Ca3Al2As4(110) surface (C2/c, No. 15), terminated by Ca over As, from the bulk band edges by r2SCAN => electron affinity 2.1 eV
BiCuO2(111) surface (C2/m, No. 12), terminated by O over O and Bi2Cu2, from the bulk band edges by HSE06 => electron affinity 3.3 eV
Ba2SrAs4(100) surface (Fdd2, No. 43), terminated by As over As and Ba2Sr, from the bulk band edges by HSE06 => electron affinity 2.4 eV
YSeF (P21/m), (10-1) surface, ending in Se over Y (out of YSe) and Se, from the bulk band edges by HSE06 => electron affinity 3.5 eV
AgBiF4(110) surface (I41/amd, No. 141), terminated by 2 F over AgBi, from the bulk band edges by r2SCAN => electron affinity 2.5 eV
ordered HgGe0.5Si0.5P2(110) surface (I-4, No. 82), terminated by P over HgSi, from the bulk band edges by r2SCAN => electron affinity 4.3 eV
CsTl(001) surface (Fddd, No. 70), terminated by Cs over Cs and 2 Tl, from the bulk band edges by r2SCAN => electron affinity 1.4 eV
Cu2O(SO4) (C2/m, No. 12), (001) surface, terminated by O over S, from the bulk band edges by HSE06 => electron affinity 6.3 eV
cubic antiperovskite Na3OCl(210) surface, terminated by Na2O over NaCl, from the bulk band edges by r2SCAN => electron affinity 1.4 eV
Y2Bi2O7 (P21), (101) surface, ending in 3 O over Bi, BiO2, BiO, YO2, BiO, Y, YO2 and YO3, from the bulk band edges by HSE06 => electron affinity 3.9 eV
Ba3SrF8 (I4/mmm), (110) surface, ending in Ba2F4 over BaSrF4, from the bulk band edges by r2SCAN => electron affinity -0.3 eV
CuCo4GaS8(110) surface (F-43m, No. 216), terminated by half a layer of S over CuCo2GaS4, from the bulk band edges by HSE06 => electron affinity 5.2 eV
Sr14Al8Ge3(10-11) surface (R-3, No. 148), terminated by half a layer of Sr over Al, from the bulk band edges by HSE06 => electron affinity 2.7 eV
MgGaMoO4(001) surface (Imma, No. 74), terminated by Ga over Mo2O4, from the bulk band edges by r2SCAN+U => electron affinity 2.8 eV
C2H6CdO6(010) surface (P21/c, No. 14), terminated by HO over O, from the bulk band edges by r2SCAN+rVV10 => electron affinity 2.0 eV
SrNb2O6(20-1) surface (C2/m, No. 12), terminated by O over Nb, from the bulk band edges by HSE06 => electron affinity 5.2 eV
Cs3Zr7BCl20(0001) surface (R-3c, No. 167), terminated by Cl over ZrCl7 (out of ZrCl12) and 3 Zr, from the bulk band edges by HSE06 => electron affinity 4.2 eV
beta-PbF2(331) surface, terminated by F over Pb, from the bulk band edges by r2SCAN => electron affinity 1.8 eV
Sr4RhO6 (R-3c), (02-21) surface, ending in O over Sr2O (out of Sr2O2) and O, from the bulk band edges by r2SCAN => electron affinity 3.0 eV
MnVO4(001) surface (Imma, No. 74), terminated by 2 O over V, from the bulk band edges by r2SCAN+U => electron affinity 6.1 eV
NdP3O9(001) surface (C2221, No. 20), terminated by half a layer of O over O and PO3, from the bulk band edges by r2SCAN (remark: 4f levels left out) => electron affinity 1.4 eV
Er3CuSiS7(11-20) surface (P63, No. 173), terminated by Er over ErS, from the bulk band edges by r2SCAN (remark: 4f levels left out) => electron affinity 2.4 eV
α-PbO2-type SnO2 (Pbcn), (023) surface, ending in Sn0.25O0.5 (out of SnO2) over Sn0.75O1.5 (out of SnO2) and SnO2, from the bulk band edges by r2SCAN => electron affinity 5.5 eV [experiment: SnO2 (P42/mnm): electron affinity = 4.8 eV]
ZnIn2SnSb4(001) surface (I-42m, No. 121), terminated by half a layer of Sb over 2 In, from the bulk band edges by HSE06 => electron affinity 4.3 eV
RbGd2CuSe4(001) surface (Cmcm, No. 63), terminated by RbCuSe over Se, from the bulk band edges by r2SCAN+rVV10 => electron affinity 3.0 eV
hexagonal Gd2O3(10-11) surface, terminated by half a layer of O over Gd, from the bulk band edges by r2SCAN => electron affinity 1.7 eV [experiment: Gd2O3 (Ia-3): electron affinity = 2.5 eV]
Ba4Zr3O10 (I4/mmm), (001) surface, ending in O over Ba, from the bulk band edges by HSE06 => electron affinity 0.0 eV
half-Heusler LiCdAs(100) surface, terminated by half a layer of LiCd over As, from the bulk band edges by r2SCAN => electron affinity 3.1 eV
Mn2TiO4 (P4322), (100) surface, ending in half a plane of O over 2 Mn, from the bulk band edges by r2SCAN+U => electron affinity 2.4 eV
K2NdP2S7(10-3) surface (P21/c, No. 14), terminated by KS (out of K4S8) over half a layer of S, PS, Nd, P, half a layer of S, K3S7 (out of K4S8) and 2 S, from the bulk band edges by HSE06 (remark: 4f levels left out) => electron affinity 2.6 eV
monoclinic InSe (C2/m), (001) surface, ending in Se over In, from the bulk band edges by r2SCAN+rVV10 => electron affinity 4.2 eV [experiment: InSe (layered, R3m): electron affinity = 4.45 eV (few layers)]
BaAu2(SO4)4(100) surface (C2/m, No. 12), terminated by 2 O over S2O2, from the bulk band edges by HSE06 => electron affinity 6.3 eV